Simulation summary

## Fe<sub>9</sub>Co<sub>2</sub>Pt (#123)
LDA results
lowest optical phonon at the zone centre (negative if imaginary): 118.2 cm⁻¹

## RuGa (#71)
r²SCAN results
volume: 14 Å³/atom
observed: RuGa (Pm-3m): volume = 13.64 Å³/atom (diffraction)

## TiMnPdCd (#47), +1.5% (010) biaxial strain
optB88-vdW results
remark: doubtful
density of states within about 0.2 eV of the Fermi level: 0.826 states/eV per atom
mean Fermi velocity: 2.603 10⁵ m/s
spin polarisation near the Fermi level: -58.01 %
largest spin moment on one atom: 2.375 μB

## WFe<sub>5</sub> (#189)
PET-OMat-S (machine-learned potential) results
shear modulus (Hill average): 78.00 GPa
Young's modulus (Hill average): 189.8 GPa
elastic constant C11: 230.6 GPa
elastic constant C12: 101.4 GPa
elastic constant C13: 21.31 GPa
elastic constant C33: 259.1 GPa